{"formula": "Cu3SbSe4", "sg": "I-42m", "case": "Zr substituting for Sb, 1 in 4", "xc": "r2SCAN meta-GGA", "D(E) averaged from about 0.4 eV below to about 0.4 eV above E_F [states/eV per atom]": 0.402}
{"formula": "RbKC2(010) slab", "sg": "Pnma", "case": "thickness t = 5.7 Å", "xc": "HISS", "electron affinity [eV]": 0.62}
{"formula": "PdAl2", "sg": "Fm-3m", "case": "Fe incorporated on the Pd sublattice (Fe_Pd), 1 of 16 replaced", "xc": "optB88-vdW", "remark": "doubtful: it includes the strain energy of another functional's geometry", "substitution energy E_sub [eV]": 1.59}
{"formula": "monoclinic wolframite ScNbO4", "case": "As incorporated on the Sc sublattice (As_Sc), 1 of 4 replaced", "xc": "r2SCAN+D3(BJ)", "calculated largest E_g near the Fermi energy [eV]": 2.593, "calculated energy of the lowest unoccupied state relative to the highest occupied state [eV]": 2.593, "experiment": "undoped ScNbO4 (monoclinic wolframite-type, P2/c): band gap 4.8 eV (powder, UV-vis diffuse reflectance)"}